Calculated properties

Mn7 Na1 O12 (space group #204)
functional: r2SCAN
shear modulus: 93 GPa
Young's modulus: 243 GPa

Au1 Nb2 Ta1 (space group #65)
functional: r2SCAN
calculated band gap: 0.00 eV

Na2TlGdCl6 (space group P21)
functional: r²SCAN+U ΔSCF, scaled to measurement
estimated energy of Ce³⁺'s lowest 4f-5d absorption: 3.63 eV

Cu2 Hf1 Zn1 (space group #225)
functional: r2SCAN
density: 10.76 g/cm³
cohesive energy: 4.12 eV/atom
states at Fermi level: 0.314 per eV per atom

N4 Nb1 Ti3 (space group #221)
functional: r2SCAN
bulk modulus: 305 GPa

Mn3CoSi4 (space group R3), compare: elements
functional: LDA
calculated band gap in LDA: 0.00 eV

Al2Ti5N3 (space group R-3m), dilute Zr solute
functional: r2SCAN
heat of solution of Zr: -0.32 eV
heat of solution of Zr at saturation: 0.52 eV
change of volume by one atom of Zr: 5.6 Å³

Cu2 K1 Nb1 Se4 (space group #40)
functional: r2SCAN
density: 4.56 g/cm³
energy above competing phases: -2 meV/atom
cohesive energy: 4.02 eV/atom

Al2 O5 Sr2 (space group #46), Pb_Al center
functional: the study of a defect (r²SCAN, against HSE06's band edges)
defect's formation energy in mid-gap, under the growth that favours it: 0.41 eV

Ba1 O6 Sr1 Ti2(110) surface (space group #107)
functional: G₀W₀@r²SCAN, with the vacuum from r²SCAN
remark: from the mean of two faces 3.3 eV apart
ionisation energy by G0W0: 5.74 eV
electron affinity by G0W0: 2.18 eV

Al2 Fe3 Mn1 (space group #65)
functional: r2SCAN
shear modulus: 66 GPa
Young's modulus: 170 GPa

Bi1 Cl5 Hg4 Se2 (space group #14)
functional: r²SCAN+rVV10
shear modulus: 9 GPa
Young's modulus: 24 GPa

Ag1 In1 K1 (space group #11), neutral V_In center, In-rich growth conditions
functional: r2SCAN
formation energy: 1.02 eV

Bi1 Ga1 O6 Te1 (space group #149)
functional: HSE06
calculated band gap: 3.59 eV
expt.: band gap = 3.49 eV (298 K, UV-vis diffuse reflectance)

Nb1 O6 Sb1 Ti1 (space group #14)
functional: the study of doping limits (r²SCAN, against HSE06's band edges)
p-type doping limit above the valence-band top: 1.80 eV

Rh2 Sn1 (space group #62)
functional: r2SCAN
remark: the magnetic order is undecided
largest atomic moment: 0.21 μB
magnetisation: 0.08 T
size of the spin polarisation at Fermi level: 25 %
lead of parallel spins over the best other order: 4 meV per magnetic atom

Al1 Ge2 La2 (space group #15)
functional: r²SCAN+rVV10
shear modulus: 45 GPa
Young's modulus: 113 GPa

Au2 Ba1 Pt3(202̄1) surface (space group #191)
functional: r2SCAN
work function: 4.12 eV

Mo1 Pd16 Si15 (space group #8)
functional: r2SCAN
density: 7.78 g/cm³
energy above competing phases: 138 meV/atom
cohesive energy: 4.83 eV/atom
states at Fermi level: 0.30 per eV per atom

Hg4TeSe3 (space group I-42m)
functional: r²SCAN+rVV10
volume: 30.4 Å³ per atom

Ba1 N2 Ti1(001) surface (space group #129)
functional: r2SCAN
semilocal ionisation energy: 1.79 eV
semilocal electron affinity: 0.79 eV

Al15 O40 Rh1 Ti8 (space group #8)
functional: r2SCAN
bulk modulus: 199 GPa

Cd8 Ru1 Te12 Zn3 (space group #1)
functional: r2SCAN
bulk modulus: 43 GPa

Ag1 Cu1(101) surface (space group #123), slab: large
functional: r2SCAN
adsorption energy of H2O by r2SCAN: -0.31 eV
adsorption energy of NH3 by r2SCAN: -0.59 eV
adsorption energy of H2O less that of NH3 by r2SCAN: 0.285 eV